DFT results

DD-r2SCANH with spin-orbit coupling run on orthorhombic Cs2GaH3 in Cmcm finished: calculated band gap = 2.16 eV
r2SCAN run on tetragonal Li2SrCu2N2 in I41/amd finished: calculated band gap = 0.14 eV
HSE06 run on orthorhombic Ba2Sr2BiBr5 in Immm finished: calculated band gap = 1.83 eV
r2SCAN+rVV10 run on orthorhombic Rb2K2O(O2) in Cmmm finished: calculated band gap = 1.10 eV
HSE06 run on orthorhombic germanium dioxide in Imma finished: calculated band gap = 4.62 eV [experiment: GeO2 (rutile, P42/mnm): band gap 4.68 eV (10 K, optical absorption)]
r2SCAN+U run on Ba6Fe2O9 in Cmmm finished: calculated band gap = 1.88 eV
DD-r2SCANH with spin-orbit coupling run on tetragonal MgBeSe2 in I-42d finished: calculated band gap = 4.21 eV
r2SCAN run on monoclinic calcium pyrosulfate in P21 finished: calculated band gap = 6.57 eV
HSEsol run on hexagonal BaCuSb in P63/mmc finished: calculated band gap = 0.21 eV
r2SCAN+U run on CoMn2F6 in P-31m finished: calculated band gap = 3.21 eV
HSEsol run on rhombohedral LiTaN2 in R-3m finished: calculated band gap = 2.10 eV
r2SCAN run on KFe2P2 in I4/mmm finished: calculated band gap = 0.00 eV
HSE06 run on tetragonal NaCoAlH5 in P4/nmm finished: calculated band gap = 0.90 eV
HSE06 run on trigonal Tl5Be3F11 in P3m1 finished: calculated band gap = 4.95 eV
r2SCAN+rVV10 run on orthorhombic NdInSb2 in Cmcm, no spin (remark: 4f levels left out) finished: calculated band gap = 0.00 eV
r2SCAN run on triclinic Li3La3Ir2O12 in P1 finished: calculated band gap = 0.61 eV
HSE06 run on orthorhombic Lu2BiO2F5 in Imm2 finished: calculated band gap = 5.62 eV
HSE06 run on rhombohedral InSbF6 in R-3 finished: calculated band gap = 3.98 eV
r2SCAN run on orthorhombic Ba2InHO3 in Immm finished: calculated band gap = 3.37 eV
r2SCAN run on tetragonal NaVO2 in I41/a finished: calculated band gap = 0.76 eV
r2SCAN run on orthorhombic SrY2S4 in Cmcm finished: calculated band gap = 1.75 eV [experiment: SrY2S4 (orthorhombic, Pnma): band gap 3.1 eV]
G0W0 with spin-orbit coupling run on Bi2O2ICl in P4mm finished: calculated band gap = 2.45 eV [experiment: Bi2O2ICl (alloy, P4/nmm): band gap 1.86 eV (optical absorption edge)]
r2SCAN+U run on RbBaCrO4 in Ama2 finished: calculated band gap = 0.64 eV
HSE06+D3 run on TiGeBr6 in R-3 finished: calculated band gap = 1.50 eV
an optimally tuned hybrid with spin-orbit coupling run on monoclinic LaCO in C2/m finished: calculated band gap = 5.42 eV
HSE06 run on KSi3AsS5 in P1 finished: calculated band gap = 2.56 eV
r2SCAN+rVV10 run on triclinic Na2CuAuBr6 in P1 finished: calculated band gap = 0.20 eV
r2SCAN+rVV10 run on monoclinic Rb2NbCl4F2 in C2/m finished: calculated band gap = 1.30 eV
r2SCAN+rVV10 run on rhombohedral Li11Bi2I5 in R3m finished: calculated band gap = 0.96 eV
HSE06 run on orthorhombic KCuO in Cmcm finished: calculated band gap = 2.38 eV
r2SCAN run on cubic Ti6InAlN2 in Fm-3m finished: calculated band gap = 0.00 eV
r2SCAN+U run on orthorhombic KSrTiOsO6 in Fddd finished: calculated band gap = 0.74 eV